crystal & symmetry & case & method & remark & result & observed \\
\hline
CuO & P42/mmc & +4.5% biaxial strain in the (100) plane & vdW-DF3-opt2 & without LO-TO splitting & highest zone-center phonon 461 cm⁻¹ & unstrained CuO (monoclinic tenorite, C2/c): highest zone-centre phonon 633.5 cm⁻¹ (powder, in situ Raman) \\
Ru$_2$Ni & I4/mmm & at the lattice parameters of Ru$_2$Pt & r2SCAN meta-GGA & - & phonon-limited resistivity at 300 K 14.8 μΩ cm & - \\